Simulation summary

Sc$_2$B$_3$N$_5$ (Imm2)
functional: DFT-r2SCAN
calculated E$_g$ (direct): 2.12 eV

AlPSe2S2 (P222)
functional: DFT-HSE06
calculated E$_g$ (direct): 2.83 eV

TlInO$_2$ (I$\bar{4}$2d)
functional: DFT-HSE06
calculated E$_g$ (direct): 2.92 eV

NbNF$_2$ (Pbca)
functional: r²SCAN+rVV10
calculated E$_g$ (direct): 2.40 eV

Cr5VO10 (P-1)
functional: r²SCAN+U
calculated E$_g$ (direct): 0.12 eV

ZrTa$_2$O$_6$(O$_2$) (F222)
functional: DFT-HSE06
calculated E$_g$ (direct): 3.85 eV

chalcopyrite copper aluminum sulfide
functional: DFT-HSE06
calculated E$_g$ (direct): 3.16 eV
lab value: band gap = 3.5 eV (optical absorption and thermoreflectance)

Cs2K4CdP2Te (R-3m)
functional: DFT-HSE06
calculated E$_g$ (direct): 1.67 eV
calculated energy gap including spin-orbit interaction: 1.61 eV